beta-SrBr2 in Fm-3m by DFT-r2SCAN → VRH Poisson's ratio 0.338, longitudinal sound velocity v_l (polycrystalline) 3.372 km/s, polycrystalline transverse sound velocity 1.668 km/s, Debye characteristic temperature from elastic data 172.3 K
TaTi3C4 in Pm-3m, #221 by DFT-PBEsol → VRH Poisson's ratio 0.208, longitudinal sound velocity v_l (polycrystalline) 8.670 km/s, polycrystalline transverse sound velocity 5.264 km/s, Debye characteristic temperature from elastic data 798.8 K
rock-salt SrO by DFT (LDA) → VRH Poisson's ratio 0.244, longitudinal sound velocity v_l (polycrystalline) 6.018 km/s, polycrystalline transverse sound velocity 3.502 km/s, Debye characteristic temperature from elastic data 455.4 K; vs experiment: Poisson's ratio = 0.235 (isotropic average of measured elastic constants), longitudinal speed of sound = 5.674 km/s (300 K, Hill average of single-crystal elastic constants), transverse speed of sound = 3.435 km/s (rock salt, single crystal, 298 K, Hill average from single-crystal constants, ultrasonic pulse), Debye temperature = 437.8 K (rock salt, 298 K, from elastic constants, Hill average of single-crystal elastic constants, ultrasonic pulse)
TiNb2Co in Imm2, #44 by DFT-PBEsol → VRH Poisson's ratio 0.408, longitudinal sound velocity v_l (polycrystalline) 5.224 km/s, polycrystalline transverse sound velocity 2.056 km/s, Debye characteristic temperature from elastic data 280.1 K
half-Heusler NbCoSn by DFT-PBEsol → VRH Poisson's ratio 0.291, longitudinal sound velocity v_l (polycrystalline) 5.697 km/s, polycrystalline transverse sound velocity 3.094 km/s, Debye characteristic temperature from elastic data 399.4 K
La2ZnGa in Pmm2, #25 by DFT-PBEsol → VRH Poisson's ratio 0.310, longitudinal sound velocity v_l (polycrystalline) 3.140 km/s, polycrystalline transverse sound velocity 1.647 km/s, Debye characteristic temperature from elastic data 189.0 K
V3P in Pm-3n by DFT-PBEsol → VRH Poisson's ratio 0.253, longitudinal sound velocity v_l (polycrystalline) 8.041 km/s, polycrystalline transverse sound velocity 4.627 km/s, Debye characteristic temperature from elastic data 669.6 K
Be2Zn in Fd-3m, #227 by DFT-HSE06 → VRH Poisson's ratio 0.176, longitudinal sound velocity v_l (polycrystalline) 7.155 km/s, polycrystalline transverse sound velocity 4.488 km/s, Debye characteristic temperature from elastic data 683.2 K
NiAg7 in Fm-3m, #225 by DFT-PBEsol → VRH Poisson's ratio 0.355, longitudinal sound velocity v_l (polycrystalline) 4.162 km/s, polycrystalline transverse sound velocity 1.973 km/s, Debye characteristic temperature from elastic data 263.1 K
CaCu2P in I-4m2, #119 by DFT-r2SCAN → VRH Poisson's ratio 0.365
Ba2ScZrO6 in Fm-3m, #225 by DFT (LDA) → VRH Poisson's ratio 0.273, longitudinal sound velocity v_l (polycrystalline) 6.620 km/s, polycrystalline transverse sound velocity 3.698 km/s, Debye characteristic temperature from elastic data 507.7 K
zinc-blende GaN in F-43m, #216, at 6 gigapascals by DFT-PBEsol → VRH Poisson's ratio 0.285, longitudinal sound velocity v_l (polycrystalline) 7.529 km/s, polycrystalline transverse sound velocity 4.130 km/s, Debye characteristic temperature from elastic data 615.8 K; vs experiment: GaN (P63mc) at ambient pressure: Poisson's ratio = 0.255 (isotropic average of measured elastic constants), longitudinal speed of sound = 7.799 km/s (single crystal, average of measured single-crystal elastic constants), transverse speed of sound = 4.44 km/s (from the single-crystal elastic constants), Debye temperature = 608 K
Cs2SrHgCl6 in Fm-3m, #225 by DFT-PBEsol → VRH Poisson's ratio 0.358, longitudinal sound velocity v_l (polycrystalline) 3.169 km/s, polycrystalline transverse sound velocity 1.491 km/s, Debye characteristic temperature from elastic data 157.0 K
ZrRhPdCu in Pmmm, #47 by DFT-PBEsol → VRH Poisson's ratio 0.303, longitudinal sound velocity v_l (polycrystalline) 5.515 km/s, polycrystalline transverse sound velocity 2.934 km/s, Debye characteristic temperature from elastic data 397.9 K
pyrite-type GeN2 in Pa-3 by DFT-r2SCAN → VRH Poisson's ratio 0.150, longitudinal sound velocity v_l (polycrystalline) 9.644 km/s, polycrystalline transverse sound velocity 6.186 km/s, Debye characteristic temperature from elastic data 988.9 K
Fr2NaTlF6 in Fm-3m, #225 by DFT-PBEsol → VRH Poisson's ratio 0.283, longitudinal sound velocity v_l (polycrystalline) 2.950 km/s, polycrystalline transverse sound velocity 1.622 km/s, Debye characteristic temperature from elastic data 202.9 K